{"compound": "hexagonal Ga₂TeSe", "space_group": "P-6m2, No. 187", "system": "at a pressure of 2 GPa", "method": "PBE+D3(BJ)", "change in cell volume [%]": -5.641}
{"compound": "KLiH2O2", "space_group": "Amm2", "method": "PBE", "E_form [eV per atom]": -1.27}
{"compound": "δ′-niobium mononitride", "space_group": "P6₃/mmc, No. 194", "measured": "NbN (hexagonal epsilon-NbN, P63/mmc): Debye temperature 738 K (ceramic, 300 K, from elastic constants, ultrasonic interferometry)", "method": "r²SCAN", "Debye temperature ΘD from the average sound velocity [K]": 757.4}
{"compound": "rhombohedral TaVS₂", "space_group": "R-3m, No. 166", "method": "LDA", "E_form [eV per atom]": -0.66}